Simulation summary

| Compound | Symmetry | System | Theory | Volume [Å³ per atom] | measured |
|---|---|---|---|---|---|
| Sc3LiAl2 | P4/mmm | - | hybrid DFT (HSE06) | 19.9 | - |
| LaHgS2 | Pmma | - | DFT (r2SCAN) | 25.4 | - |
| SnPb3Ge4 | P3m1 | - | DFT-PBEsol | 30.6 | - |
| ScGa2Al2N5 | R3m | +1% biaxial strain in the (0001) plane | PET-OMat-S (machine-learned potential) | 12.1 | - |
| MgBeGe2As4 | I-4 | - | HISS | 21.8 | - |
| MgTaPt2 | P4/mmm | - | OFR2 | 15.6 | - |
| cubic perovskite SrFeO3 | - | +4.5% uniaxial strain along [001] | DFT-PBEsol | 11.1 | - |
| CaOsPtSi2 | I-4m2 | - | MS1 | 16.8 | - |
| Ti5Mo3 | Cmmm | - | DFT-PBEsol | 15.7 | - |
| RhPd5 | P4/mmm | -1% biaxial strain in the (100) plane | r2SCAN+D3(BJ)-ATM | 14.5 | - |
| ZrTiS4 | P-1 | - | DFT-PBEsol | 18.5 | - |
| GaAl3N4 | R3m | +2% biaxial strain in the (0001) plane | DFT-PBEsol | 11.1 | - |
| Cu2Pt | Fd-3m | - | PET-OMat-S (machine-learned potential) | 13.0 | - |
| β-Cu2HgI4 | - | - | DFT-PBEsol | 31.7 | volume = 32.45 Å³/atom (diffraction) |
| chalcopyrite AgAlSe2 | - | +2% uniaxial strain along [100] | r2SCAN+D4 | 24.4 | unstrained AgAlSe2 (I-42d): volume = 23.83 Å³/atom (diffraction) |
| F | P63/m | - | DFT (LDA) | 11.2 | - |
| DyTi2Co2 | I4/mmm | -0.75% uniaxial strain along [100] | DFT-PBEsol | 16.2 | - |
| Li4RaSb2 | R-3m | -0.5% biaxial strain in the (0001) plane | revTPSS | 25.4 | - |
| SrTiO3 | R-3 | - | rigid-ion Morse (force field) | 13.7 | SrTiO3 (Pm-3m): volume = 11.85 Å³/atom (diffraction) |
| Rb2CdF2Cl2 | I4/mmm | - | PET-MAD-S 1.6+D3(BJ) (machine-learned potential) | 23.2 | - |
| Na2ZrBr6 | Fm-3m | - | r2SCAN+D3(BJ) | 31.3 | - |
| LaPdGa2Si | Imm2 | - | DFT-PBEsol | 18.5 | - |
| Ba6PtAg | Amm2 | - | PET-OMat-S (machine-learned potential) | 47.6 | - |
| V2RhC | R-3m | - | DFT-PBEsol | 11.2 | - |